Crystal  Symmetry  Method  Result  experiment
magnesium zirconium telluride (MgZr₃Te₆)  #148  r2SCAN  theoretical electronic band gap 0.0 eV  -
sodium scandium titanium oxide (Na₃Sc₄Ti₂O₈)  #166  r2SCAN  ΔHf -2.9 eV per atom  -
BaFeON  #64  r2SCAN  volume per atom 16 A^3/atom  -
sodium indium telluride (NaInTe₂)  #122  r2SCAN  high-frequency dielectric constant ε∞ (r2SCAN) 5.73  -
TiGeO4  Cmmm  r2SCAN  magnetization M 0.0 μ_B/atom  -
titanium dioxide  #137  r2SCAN  magnetization M 0.0 μ_B/atom  -
potassium manganese chromium sulfide (KMnCrS₄)  #11  PBE  max. atomic moment 2.78 μ_B; μ_0M_s 0.22 T; energy of the lowest non-ferromagnetic order relative to the ferromagnetic state -16 meV per magnetic atom  -
Hf2NiPt  Pmc21  r2SCAN  ρ 14.53 g/cm3; formation energy with respect to competing phases 31 meV per atom; cohesive energy per atom 6.59 eV per atom; Fermi-level density of states 0.67 per eV per atom  -
Sb2O3  P21  r2SCAN+rVV10  ΔHf -1.4 eV per atom  Sb4O6 (cubic, Fd-3m): formation enthalpy -1409.2 kJ/mol (298 K)
Y₂GeI₂  #164  HSE06  theoretical electronic band gap 0.6 eV  -
Ca2WPN5  Cc  DD-r2SCANH with spin-orbit coupling  theoretical electronic band gap 4.1 eV  -
lead sulfide (Pb₂S₃)  #62  r2SCAN+rVV10  ΔHf -0.3 eV per atom  -
H₆Si₂O  #4  r2SCAN+D4  volume per atom 12 A^3/atom  H6Si2O (P212121): volume 13.08 Å³/atom (diffraction)
cesium copper zinc selenide (CsCuZn₂Se₃)  #40  r2SCAN+rVV10  volume per atom 24 A^3/atom  -
cubic double perovskite La2CoMnO6  Fm-3m  PBE  volume per atom 11 A^3/atom  -
CsNO2  Cmcm  r2SCAN+rVV10  compression modulus 22 GPa  -